DFT results

Calculations on the (100) surface of ZrMn2B2 (I4/mmm) (6.7 Å film) with DFT (r2SCAN) yield a net magnetization of 0.94 Bohr magnetons per atom. Calculations on a neutral B vacancy in Pd7B3 (P63mc) (40-atom cell, Pd-rich) with DFT (r2SCAN) yield a ΔEf of -0.23 eV. Calculations on an As_Se center (site 1 of 3) in rhombohedral S₄Se₃Zn₇ (R3m) (on 1 of 9 sublattice sites) with hybrid DFT (HSE06) (remark: doubtful: it includes the strain energy of another functional's geometry) yield a substitutional energy of 2.43 eV. Calculations on orthorhombic intermetallic Mg₂Pt₃Al (010) (Cmmm) (6.2 Å slab) with SevenNet-0 (machine-learned potential) yield a surface energy γ of 1.40 J m⁻². Calculations on a V_W[0] center (site 1 of 2) in monoclinic intermetallic W₄Mo₃ (C2/m) (supercell of 28 atoms) with TM yield a density of states within about 0.4 eV of the Fermi energy of 0.567 states/eV per atom. Calculations on an Ag_Pd center (site 4 of 4) in tetragonal intermetallic Zr₂Pd₉Zn (P4/mmm) (on 1 of 36 sublattice sites) with DFT (r2SCAN) yield a substitutional energy of 0.44 eV. With hybrid DFT (HSE06), we obtain for a S_Se center (site 1 of 3) in a sheet of ordered WSe₁.₅Te₀.₅ (x_S = 16.7%) a calculated largest gap near EF of 0.302 eV and a calculated energy gap between occupied and unoccupied states of 0.302 eV. With PBEsol+DMFT, we obtain for orthorhombic AlNi₅SSe (Cmcm) a largest persistent d-electron local moment in the paramagnet of 0.082 Bohr magnetons, a largest equal-time local magnetic moment of any d shell of 1.026 Bohr magnetons and a quasiparticle mass enhancement of 1.378. Calculations on orthorhombic intermetallic Fe₆In₂SnPb₃ (Imm2) with PET-OMat-S (machine-learned potential) (remark: not the ground state) yield an enthalpy of formation of 0.20 eV/atom. Calculations on the (100) surface of Ti3Ru4Al (I4/mmm) (4.3 Å film) with hybrid DFT (HSE06) yield a calculated energy band gap of 0.00 eV. With DFT-PBEsol, we obtain for Ag4Cu5 (C2/m) a V/N of 13.8 Å^3/atom. Calculations on the (100) surface of CsRb2MgBr5 (Immm) (10.5 Å film) with EV93 yield a calculated lowest direct bandgap of 3.293 eV. With r²SCAN+rVV10, we obtain for a S_Cl center (site 2 of 4) in monoclinic ordered Ga₀.₅Al₀.₅Cl₂ (P2₁/c) (on 1 of 16 sublattice sites) a substitutional energy of 2.02 eV. Calculations on tetragonal intermetallic Mn₃Pt₁₂Ga (P4/mmm) with DFT-PBEsol yield a second-order elastic constant C13 of 203.9 GPa, a second-order elastic constant C33 of 343.2 GPa, a second-order elastic constant C44 of 117.1 GPa, a largest local magnetic moment (spin contribution) of 3.736 Bohr magnetons and a νH of 0.331. Calculations on Sn2S3Te (P3m1) with TM yield a density of states within about 0.4 eV of the Fermi energy of 0.214 states/eV per atom. Experimentally, bulk Cu3Sn (Cmcm) has a band gap of 0 eV (metallic, no gap). Calculations on the (111) surface of Cu3Sn (Pm-3m) (11.0 Å film) with DFT (r2SCAN) yield a calculated energy band gap of 0.00 eV. Calculations on tetragonal calcium lanthanum sulfide CaLaS₂ (110) (P4/mmm) (14.3 Å slab) with DFT (r2SCAN) yield a work function Φ of 1.93 eV. Calculations on Ti2CrIr (P4/mmm) with HSEsol yield a density of states within about 0.4 eV of the Fermi energy of 0.634 states/eV per atom. With HSEsol, we obtain for a Mn_Ni center in cubic intermetallic NbNi₂ (Fd-3m) (on 1 of 16 sublattice sites) a density of states within about 0.4 eV of the Fermi energy of 0.646 states/eV per atom, a spin polarization ratio near the Fermi energy of 5.99 %, a net spin magnetic moment per cell of 16.93 Bohr magnetons and a largest local magnetic moment (spin contribution) of 3.553 Bohr magnetons. With HISS, we obtain for a Sb_In[0] center (next to 1 Sb and 5 Se) in tetragonal In₃SbSe₂ (I4/mmm) (supercell of 30 atoms) a density of states within about 0.4 eV of the Fermi energy of 0.255 states/eV per atom. Calculations on WRh5 (Amm2) with PET-MAD-S 1.6 (machine-learned potential) (remark: without LO-TO splitting) yield a highest optical phonon frequency at Γ of 241 1/cm. With HISS, we obtain for a (110) slab of molybdenum oxide MoO₂ (ca. 10 Å thick, outermost oxygen exchanged for selenium) a work function Φ of 4.96 eV. Calculations on monoclinic intermetallic TiAl₅ (010) (C2/m) (12.8 Å slab) with DFT-PBEsol yield a surface energy γ of 1.00 J m⁻². Calculations on Sc3Sn4Si (P-6) with PET-OMAD-S (machine-learned potential) yield a compression modulus of 65 GPa. Calculations on Hg substituting for Ga (site 2 of 3) in GaAlO3 (Cm) (1 in 9) with DFT-PBEsol yield a net spin magnetic moment per cell of 1 Bohr magnetons and a largest local magnetic moment (spin contribution) of 0.220 Bohr magnetons. With r²SCAN+D3(BJ)-ATM+SOC, we obtain for a V_Pd[0] center in tetragonal platinum palladium antimonide Pt₉Pd₂Sb (P4/mmm) (supercell size: 24 atoms, reference: pure elements) (remark: doubtful: it includes the strain energy of another functional's geometry) a ΔEf of 1.01 eV. With DFT (r2SCAN), we obtain for Ge substituting for Sb in AuSnSb (F-43m) (1 in 8) a substitutional energy of 0.30 eV. With PBEsol+D3(BJ), we obtain for a (100) slab of calcium aluminum selenide CaAl₂Se₄ (thickness ≈ 7 Å, indices referred to the ordered cell, S substituted for the outermost Se) a calculated energy band gap of 3.17 eV. Calculations on a Lu_Y center in monoclinic yttrium scandium oxide YScO₄ (Cm) (on 1 of 4 sublattice sites) with hybrid DFT (HSE06) yield a calculated largest gap near EF of 5.380 eV and a calculated energy gap between occupied and unoccupied states of 5.380 eV. With HSE12s, we obtain for a 2D sheet of rhombohedral F₂NpO₂ (R-3m) (2 ML) an IP of 10.67 eV. With SevenNet-0 (machine-learned potential), we obtain for a neutral Mo vacancy (next to 4 Se and 2 Te) in WMoSe2Te2 (Pmm2) (24-atom cell, from the pure elements) (remark: doubtful: it includes the strain energy of another functional's geometry) a ΔEf of 2.60 eV. With DFT-PBEsol, we obtain for a Br_C center in 211 MAX phase AlCV₂ (on 1 of 8 sublattice sites) a substitutional energy of 5.49 eV.